Computed values

According to GGA-PBEsol, HfNbSi4W2 (Pmm2, #25) has a volume per atom of 15.6 A^3/atom. At the r²SCAN level, N5NbTi3Zr (I4mm, #107) shows a volume per atom of 10.4 A^3/atom. At the GGA-PBEsol level, ordered NiGe0.25Si0.75 (R3, #146) (ε_biax = +3% in the (0001) plane) shows a volume per atom of 11.8 A^3/atom. At the GGA-PBE level, thiospinel Co3S4 (ε_biax = +1.5% in the (110) plane) shows a volume per atom of 14.5 A^3/atom. Measurements on unstrained Co3S4 (Fd-3m) find a volume of 14.91 Å³/atom (diffraction). At the MACE-MPA-0 (machine-learned potential) level, ReMoO6 (Pmm2) (-4.5% uniaxial strain along [010]) shows a volume per atom of 14.1 A^3/atom. At the PET-OMat-S (machine-learned potential) level, N3Ti2Zr (P-3m1, #164) (P-3m1-ordered, unlike-pair fraction 33%) shows a volume per atom of 10.5 A^3/atom. According to MEAM (force field), MnFe3 (P4/mmm) has a volume per atom of 11.8 A^3/atom. According to GGA-PBE, HfTiNb2N4 (P2/m) has a volume per atom of 10.7 A^3/atom. At the PET-MAD-S 1.6 (machine-learned potential) level, C6NbTa2Ti3 (P3m1, #156) (ε_biax = +0.8% in the (0001) plane) shows a volume per atom of 10.8 A^3/atom. According to r2SCAN+rVV10, O6Pb2TiZr (P4/mmm, #123) (external pressure of 7.5 GPa) has a volume per atom of 12.7 A^3/atom. At the MEAM (force field) level, CSi7 (Amm2) (+2.4% biaxial strain in the (100) plane) shows a volume per atom of 18.3 A^3/atom. At the r²SCAN level, PbSnTe2 (R-3m, #166) shows a volume per atom of 33.5 A^3/atom. According to PBE+U, KGd2Cu3S5 (Cmcm) has a volume per atom of 21.0 A^3/atom. At the GGA-PBE level, ordered Ge0.375Si0.625 (R3m, #160) shows a volume per atom of 21.6 A^3/atom. At the GGA-PBEsol level, LiScTe2 (R3m, #160) shows a volume per atom of 32.6 A^3/atom. According to r²SCAN, ordered W0.5Mo0.5N (P3m1, #156) has a volume per atom of 10.1 A^3/atom. According to SevenNet-l3i5 (machine-learned potential), Co4Al3Si (R3) (+1.6% biaxial strain in the (0001) plane) has a volume per atom of 12.1 A^3/atom. According to r2SCAN+SOC, CsCl-type AlRu has a volume per atom of 13.3 A^3/atom. As measured, it has a volume of 13.39 Å³/atom (diffraction). According to DFT-LDA, 4H-Ag (P63/mmc, #194) (starting from the P63/mmc structure) has a volume per atom of 16.0 A^3/atom. In the lab, it shows a volume of 18.04 Å³/atom (diffraction). At the PBE+D3(BJ) level, SbScSe2Te (R3m, #160) shows a volume per atom of 26.2 A^3/atom. According to CHGNet 0.3.0 (machine-learned potential), B2GeO6Pb (R-3, #148) (ε_biax = -1% in the (0001) plane) has a volume per atom of 11.5 A^3/atom. At the RPBE level, AlAs2Ga2P (Imm2, #44) (ε_biax = +1% in the (001) plane) shows a volume per atom of 23.7 A^3/atom. At the PET-MAD-S 1.6 (machine-learned potential) level, BaO6SrTi2 (Amm2, #38) (uniaxially strained by -0.5% along [100]) shows a volume per atom of 12.4 A^3/atom. At the GGA-PBE level, InN (ε_biax = -0.75% in the (0001) plane) shows a volume per atom of 15.9 A^3/atom. In experiments on unstrained InN (P63mc), the volume is 15.39 Å³/atom (diffraction). At the r²SCAN level, AsGa (P63/mmc, #194) shows a volume per atom of 19.1 A^3/atom. As measured, AsGa (F-43m) has a volume of 22.59 Å³/atom (diffraction). At the PET-MAD-S 1.6 (machine-learned potential) level, BaO6SnSrZr (F-43m, #216) (ε_biax = +2% in the (001) plane) shows a volume per atom of 14.6 A^3/atom. According to GGA-PBE, BGa5N8Y2 (P3m1, #156) (external pressure of 9 GPa) has a volume per atom of 11.9 A^3/atom. At the GGA-PBEsol level, ordered MoSi0.5Ge1.5 (Pm, #6) shows a volume per atom of 15.1 A^3/atom. According to PBEsol+D3(BJ), ordered In0.5Ga0.5N (P3m1, #156) (uniaxially strained by -1.5% along [11-20]) has a volume per atom of 13.3 A^3/atom. At the r²SCAN level, KO6YZr2 (P4/mmm, #123) shows a volume per atom of 13.8 A^3/atom. At the PET-OMat-S (machine-learned potential) level, ordered Sn0.2Ge0.2Si0.6 (R3m, #160) shows a volume per atom of 23.9 A^3/atom. According to vdW-DF-C09, hexagonal Mn5Si3 (P63/mcm, #193) (remark: doubtful) has a volume per atom of 11.1 A^3/atom. Experiment gives it a volume of 12.44 Å³/atom (diffraction).